Calculated properties

SrAuH3 (space group R3m), on the lattice of BaAuH3; LDA; theoretical minimum direct energy gap 2.267 eV
Sn₂Ge₂S₂TeSe (space group Pm); HSE06; theoretical minimum direct energy gap 1.466 eV
YInCO (space group P6₃mc); HSE06; theoretical minimum direct energy gap 1.986 eV; orientationally averaged effective hole mass (harmonic average) 0.523 m0; G_VRH 77.50 GPa; Young's modulus (Voigt–Reuss–Hill average) 195.9 GPa; elastic stiffness coefficient c11 267.5 GPa; elastic stiffness coefficient c12 75.74 GPa
AgTlTe (space group Pnma), +1.6% (001) biaxial strain; LDA; theoretical minimum direct energy gap 0.568 eV
SiN₂ (space group Pa-3), -2% uniaxial strain parallel to [111]; N12; theoretical minimum direct energy gap 5.914 eV
double perovskite Cs₂NaYI₆; AK13; theoretical minimum direct energy gap 4.161 eV [measured: Cs2NaYI6 (P21/c): optical gap = 3.65 eV (powder, diffuse reflectance)]
Ga₃PAs₂ (space group Imm2); rMS-RPBEl; theoretical minimum direct energy gap 0.970 eV
NaLiZrSe₃ (space group C2/m); HSE06; theoretical minimum direct energy gap 2.126 eV
LuSc₂In₂N₅ (space group Imm2); HISS+SOC; theoretical minimum direct energy gap 2.969 eV
ScZnInO₄ (space group Imma); r2SCAN; theoretical minimum direct energy gap 3.122 eV
KInSe2 (space group P-3m1), on the lattice of KScSe2; DD-r2SCANH; theoretical minimum direct energy gap 2.848 eV [measured: KInSe2 (C2/c): band gap = 2.71 eV (film, UV/visible spectroscopy)]
MgCd₃S₃Se (space group P3m1); AM05; theoretical minimum direct energy gap 1.093 eV
barium platinate (BaPtO₃) (space group Cmcm), fixed SrPtO₃ cell; HSE06; theoretical minimum direct energy gap 2.568 eV
K₂CuAuO₄ (space group Amm2); mTASK; theoretical minimum direct energy gap 1.733 eV
CaZn₃Te₄ (space group P-4m2); evGW@r2SCAN; theoretical minimum direct energy gap 2.742 eV
BaCu₂O₂ (space group I4₁/amd); sX-LDA; theoretical minimum direct energy gap 2.982 eV